crystal & space group & case & functional & remark & result & experiment \\
\hline
Nb8Pd & - & (001) film, about 14 Å thick ({110} on the underlying cubic axes), with Zr for the outermost Nb & PBEsol & - & work function 4.41 eV & - \\
Sc4SiPS2 & I-4m2 & (100) surface, 7.9 Å film & PBEsol & - & theoretical band gap 0.00 eV & - \\
tetragonal Pt$_3$Ag$_5$ & P4/mmm, No. 123 & neutral silver-site vacancy (V$_{\mathrm{Ag}}$) (site 1 of 3), 32 atoms per supercell & r2SCAN+D3(BJ)-ATM & doubtful & density of states within about 0.4 eV of the Fermi level 0.702 states/eV per atom & - \\
Ti3Ru2Sn3 & P-62m & (10-10) surface, 18.8 Å film & AM05 & - & work function 3.77 eV & - \\
monoclinic SnSi$_6$C(010) surface & Cm, No. 8 & 5.5-Å-thick slab & TM & doubtful: it includes the strain energy of another functional's geometry & surface energy 1.11 J/m² & - \\
MgAgSe2O6 & C2/m & - & HSE06 & - & density of states within about 0.4 eV of the Fermi level 0.177 states/eV per atom & - \\
CaAg4Al6 & P-6m2 & Cd substituting for Ag (9-fold site), 1 in 12 & vdW-DF-C09 & - & density of states within about 0.4 eV of the Fermi level 0.305 states/eV per atom & - \\
MgCo5Ga4 & P4/mmm & (110) surface, 4.1 Å film & r2SCAN & doubtful & work function 4.28 eV & - \\
monoclinic Pd$_8$AuZn$_2$ & C2/m, No. 12 & - & PBEsol & - & density of states within about 0.4 eV of the Fermi level 0.844 states/eV per atom & - \\
hexagonal NaSe & P6$_3$/mmc, No. 194 & - & HSE06 & - & energy of formation -0.93 eV per atom & formation enthalpy -193.9 kJ/mol (reaction calorimetry in liquid ammonia) \\
tetragonal Cu$_3$InSe$_4$(100) surface & I$\bar{4}$2m, No. 121 & 5.6-Å-thick slab & r2SCAN & - & electron affinity 4.30 eV & - \\
monoclinic InAl$_3$GaBP$_6$ & Cm, No. 8 & - & PBEsol & - & volume 19.6 Å³ per atom & - \\